DFT results

* YSc₂AlN₄ (space group R3̄m), at a pressure of 3 GPa: HSE06 cell parameter a 3.165 angstrom, cell parameter along the c axis 30.86 angstrom, density ρ 4.873 g/cc, mean distance to the closest neighbouring atom 2.212 angstrom, minimum first-shell distance around Al 2.140 angstrom, longest center-to-vertex distance in the Al coordination polyhedron 2.140 angstrom
* GdCo₃Pt₂ (space group P6/mmm): HISS volume 17.1 Å^3/atom
* LaPtZn (space group P-6m2): r²SCAN (remark: without LO-TO splitting) highest-frequency Γ mode without LO–TO splitting 192 cm⁻¹
* Ba₂SrO₃ (space group Immm): r²SCAN volume 19.9 Å^3/atom
* CaCu2S2 (space group P-3m1): r²SCAN E_form -1.12 eV/atom
* LiTaN₂ (space group R3̄m): LDA electron band mass 0.53 m0
* FrLuSe₂ (space group R3̄m): r²SCAN volume 32.1 Å^3/atom
* POF (space group Pna21): r²SCAN+D3(BJ) (remark: doubtful: two programs disagree under rVV10) volume 16.2 Å^3/atom
* LiAlI₄ (space group I4̄): N12 (remark: doubtful: it relaxed to a cell whose proportions differ from the given one's by over 8%) single-crystal elastic constant C13 1.66 GPa, single-crystal elastic constant C33 4.77 GPa, single-crystal elastic constant C44 2.16 GPa, ν_VRH 0.128, longitudinal sound velocity vl (polycrystalline) 1.104 km s⁻¹, aggregate shear-wave velocity VS 0.721 km s⁻¹
* VMnIn₂ (space group F4̄3m): LDA (remark: doubtful) near-Fermi-level density of states (DOS, window half-width ≈ 0.2 eV) 0.627 states/eV per atom, average vF 2.781 10⁵ m/s, spin polarization near the Fermi level -46.35 %, largest local spin magnetic moment μ_spin 2.340 μB
* LiSr₂CuO₄ (space group P4/mmm), in the LiSr₂AgO₄ lattice: B3PW91 calculated E_gap 1.96 eV
* FePt (space group P4/mmm), in the TaPt lattice: HSE06 near-Fermi-level density of states (DOS, window half-width ≈ 0.2 eV) 0.483 states/eV per atom, spin polarization near the Fermi level -45.56 %, largest local spin magnetic moment μ_spin 3.580 μB [lab value: FePt (P4/mmm): ordered moment = 2.8 μB (for Fe, by neutron diffraction, on a bulk sample)]
* WVCSi (space group Pmm2): r²SCAN+SOC calculated E_gap 0.00 eV
* ordered Cd₀.₂₅Mg₀.₇₅Se₀.₂₅Te₀.₇₅ (space group Amm2): HSE06 E_form -0.98 eV/atom
* In₃GaAl₂As₆ (space group P4̄m2): PBE0+SOC calculated E_gap 1.68 eV
* NaBeAs (space group P6̄m2), in the NaBeP lattice: PET-OMAD-S (machine-learned potential) (remark: without LO-TO splitting) highest-frequency Γ mode without LO–TO splitting 669 cm⁻¹